DFT results

According to GLLB-SC, GeSi5N8 (I-4) (at 8 GPa) has a theoretical band-gap energy of 6.13 eV.
According to PBE, Zn$_{3}$SSe$_{2}$ (#36) (-3% equibiaxial strain in (100)) has a theoretical band-gap energy of 1.71 eV.
According to WC, a 2D sheet of ordered Sn$_{0.5}$Ge$_{0.5}$O (uniaxial strain ε$_{xx}$ = +1.2%, x ∥ shortest lattice vector) has a theoretical band-gap energy of 2.84 eV.
According to HSE06, Mg2SnSiAs4 (I-4) (-3% biaxial strain in the (110) plane, other dimensions held) has a theoretical band-gap energy of 1.91 eV.
According to AM05, MgHg$_{2}$Zn$_{2}$O$_{5}$ (#12) has a theoretical band-gap energy of 0.00 eV.
According to PBE0, zinc-blende cadmium selenide (lattice fixed to that of HgSe) has a theoretical band-gap energy of 2.07 eV. Experiment gives unstrained CdSe (sphalerite, F-43m) a band gap of 1.7 eV (300 K, direct).
At the PBE0 level, P4S5 (P21/m) shows a theoretical band-gap energy of 4.04 eV.
At the HSE06@PBE level, hafnium orthosilicate (#46) (uniaxial strain ∥ [100]: +0.5%) shows a theoretical band-gap energy of 6.14 eV. Experimentally, unstrained HfSiO4 (amorphous) has a band gap of 6.0 eV.
According to PBE, ScGaAl$_{2}$N$_{4}$ (#6) (+1.6% biaxial (001) strain at constant perpendicular cell length) has a theoretical band-gap energy of 2.84 eV.
At the GFN1-xTB (tight binding) level, ordered Sn$_{0.125}$Si$_{0.875}$C (#160) shows a theoretical band-gap energy of 1.71 eV.
At the r2SCAN level, fluorite-type silicon dioxide shows a theoretical band-gap energy of 2.40 eV. As measured, SiO2 (amorphous, fused silica) has a band gap of 9.0 eV (298 K).
According to PBEsol, KCu$_{4}$Se$_{3}$ (#123) (uniaxial strain ∥ [100]: +1.2%) has a theoretical band-gap energy of 0.00 eV. In experiments on unstrained KCu4Se3 (P4/mmm), the band gap is 0 eV (metallic, no gap).